| Crystal | Symmetry | Case | lab value | Theory | Remark | Result |
|---|---|---|---|---|---|---|
| trigonal ordered CdS0.5Te0.5 | P3m1 | +3% isotropic strain within the (0001) plane | - | MACE-MPA-0 (machine-learned potential) | - | energy relative to the unstrained cell 11.14 meV/atom; mean in-plane stress, positive in tension 1.825 GPa |
| tetragonal ordered In0.5Ga1.5BP3 | P-4m2 | - | - | PET-OMAD-S (machine-learned potential) | - | shear modulus (Hill average) 54.28 GPa; Young's modulus (Hill average) 137.4 GPa; elastic constant C11 177.3 GPa; elastic constant C12 41.78 GPa; elastic constant C13 67.46 GPa; elastic constant C33 174.0 GPa |
| Fe2CuAl | Pmmm | - | - | MACE-MPA-0 (machine-learned potential) | without LO-TO splitting | top optical phonon 325 cm-1 |
| tetragonal La3Ti2N3O4 | I-4m2 | - | - | r2SCAN+D3(BJ) | - | mean electron mass 0.49 m_e |
| tetragonal Sn2GeC | P-4m2 | under an applied pressure of 6 GPa | - | PBE+D3 | - | density of states within about 0.2 eV of the Fermi level 0.165 states/eV per atom; mean Fermi velocity 3.897 10⁵ m/s |
| orthorhombic ordered YSc2.5In0.5N4 | C222 | - | - | DFT (PBEsol) | - | energy of formation -1.71 eV/atom |
| rock-salt ZnO | Fm-3m | - | density 6.91 g/cm³ (rock salt), a = 4.28 Å (NaCl type) | PBE+D3(BJ) | - | density 6.829 g/cm³; lattice constant a 4.294 Å |
| β-GaN | - | - | C11 285 GPa (4.7 K, picosecond acoustics); GaN (F-43m): Young's modulus 293 GPa (film, Berkovich nanoindentation), C12 149 GPa (film, 515 nm, 295 K, surface Brillouin scattering), C44 157.7 GPa (film, 515 nm, 295 K, surface Brillouin scattering); GaN (P63mc): shear modulus 118 GPa | DFT (PBEsol) | - | shear modulus (Hill average) 106.9 GPa; Young's modulus (Hill average) 269.7 GPa; elastic constant C11 271.2 GPa; elastic constant C12 147.0 GPa; elastic constant C44 153.8 GPa |